According to r2SCAN+rVV10+SOC, Ba$_{2}$MgSe$_{2}$Cl$_{2}$ (I4/mmm) has a volume of 30 Å³/atom. According to AM05, NaInS2 (P3m1) has a lowest optical phonon at the zone centre (negative if imaginary) of 92.92 cm⁻¹. According to rev-vdW-DF2, 2H-MoTe2 (P63/mmc) (+1% biaxial strain in the (0001) plane) has an energy relative to the unstrained cell of 2.026 meV/atom and a mean in-plane stress, positive in tension of 1.458 GPa. At the DFT (r2SCAN) level, chalcopyrite magnesium silicon arsenide (at 0.5 GPa) shows a change in volume of -0.754 %. At the hybrid DFT (HSE06) level, Sc2SeS (R-3m) shows a density of states within about 0.2 eV of the Fermi level of 0.368 states/eV per atom, a mean Fermi velocity of 4.816 10⁵ m/s, a shear modulus (Hill average) of 46.56 GPa, a Young's modulus (Hill average) of 120.5 GPa, an elastic constant C11 of 155.2 GPa and an elastic constant C12 of 71.62 GPa. According to DFT (r2SCAN), ordered PbSbO$_{2}$Br$_{0.5}$Cl$_{0.5}$ (Amm2) has a static permittivity of 27. According to DFT (r2SCAN), AgGaTe2 (I-42d) (-3% biaxial strain in the (110) plane) has a lowest optical phonon at the zone centre (negative if imaginary) of 24.34 cm⁻¹. According to hybrid DFT (HSE06), PbS2 (Pnnm) has a computed smallest direct gap of 1.676 eV. At the hybrid DFT (HSE06) level, BaMgCu$_{2}$ (R$\bar{3}$m) shows a density of states within about 0.2 eV of the Fermi level of 0.497 states/eV per atom and a mean Fermi velocity of 6.298 10⁵ m/s. According to DFT-PBEsol, cesium tellurate (Cs$_{2}$TeO$_{4}$) (I4/mmm) has a lowest optical phonon at the zone centre (negative if imaginary) of 75.38 cm⁻¹, a mean electronic relative permittivity of 4.192, a long-wavelength refractive index (mean over directions) of 2.047 and a birefringence (extraordinary less ordinary index) of -0.229. According to DFT-PBEsol, BaMgCu$_{2}$P$_{2}$ (P$\bar{3}$m1) has a bulk modulus of 80 GPa. At the hybrid DFT (HSE06) level, ordered CdS$_{0.4}$Se$_{0.6}$ (R3m) (-1% biaxial strain in the (0001) plane) shows a strain normal to the (0001) plane of 0.841 %. At the DFT-PBEsol level, ordered K$_{0.5}$Rb$_{0.5}$Te$_{0.5}$Se$_{0.5}$ (P3m1) shows a lowest optical phonon at the zone centre (negative if imaginary) of 37.46 cm⁻¹. At the DFT (r2SCAN) level, BeCd2ZnS4 (R3m) (+1.2% uniaxial strain along [11-20]) shows a volume of 21 Å³/atom. At the r2SCAN+SOC level, ordered Ba$_{0.5}$Sr$_{0.5}$PtGe$_{3}$ (Amm2) shows a volume of 21 Å³/atom. At the HSE12s level, Ta₂NbWCu₂ (Cmmm) (on the lattice of Ta2NbWRu2) shows a density of states within about 0.2 eV of the Fermi level of 0.458 states/eV per atom. At the DFT-PBEsol level, AlBP2 (P3m1) (at 2.5 GPa) shows a computed band gap of 0.2 eV. At the WC level, VRuIrPt (Pmmm) shows a density of states within about 0.2 eV of the Fermi level of 0.549 states/eV per atom and a mean Fermi velocity of 4.739 10⁵ m/s. According to DFT (r2SCAN), Pt4ZnCuAl2 (Cmmm) has a bulk modulus of 212 GPa. At the DFT-PBEsol level, MgAgInTe$_{3}$ (Cm) shows an elastic Debye temperature of 162.0 K. According to DD-r2SCANH, KTaAs2 (I-42d) has a computed band gap of 1.1 eV. At the hybrid DFT (HSE06) level, Pb$_{2}$CdS$_{2}$Se (P$\bar{3}$m1) (at 2 GPa) shows a computed smallest direct gap of 1.254 eV. According to DD-r2SCANH, Cu2CdGeS2Te2 (C2) has a computed band gap of 1.0 eV. According to r2SCAN+SOC, HfTiCu4Al2 (P-6m2) has a density of states within about 0.2 eV of the Fermi level of 0.351 states/eV per atom. According to MACE-MPA-0 (machine-learned potential), PdPt$_{7}$Ge$_{2}$ (Cm) has an energy of formation of -0.2 eV/atom. According to DFT (LDA), K$_{2}$PbSnP$_{2}$ (P3m1) has an elastic Debye temperature of 230.9 K. At the DFT-PBEsol level, lithium hydride (LiH) (R3m) (-1.5% biaxial strain in the (0001) plane) shows a static permittivity of 12. In experiments on unstrained LiH (Fm-3m), the static permittivity is 13.2 (298 K, lithium-6 isotope). At the DFT (r2SCAN) level, calcium metatantalate (CaTa$_{2}$O$_{6}$) (P4/mmm) shows a volume of 13 Å³/atom. When CaTa2O6 (Pnma) is measured, the volume is 12.41 Å³/atom (diffraction). At the DFT (r2SCAN) level, ordered AlP$_{0.75}$As$_{0.25}$ (I$\bar{4}$2m) (+2.4% uniaxial strain along [001]) shows a mean transverse strain of -0.756 %. At the vdW-DF2 level, Cd2OS (I-42d) shows an energy of formation of -1.0 eV/atom. According to DFT-PBEsol, Hf2VMoGa2 (P-4m2) has a density of states within about 0.2 eV of the Fermi level of 0.593 states/eV per atom, a shear modulus (Hill average) of 56.71 GPa, a Young's modulus (Hill average) of 152.5 GPa, an elastic constant C11 of 196.5 GPa, an elastic constant C12 of 184.6 GPa and an elastic constant C13 of 101.8 GPa. At the MACE-MPA-0 (machine-learned potential) level, Hf$_{2}$W$_{3}$Mn (R$\bar{3}$m) (on the lattice of Hf2Cr3Mn) shows a lowest optical phonon at the zone centre (negative if imaginary) of 90.32 cm⁻¹.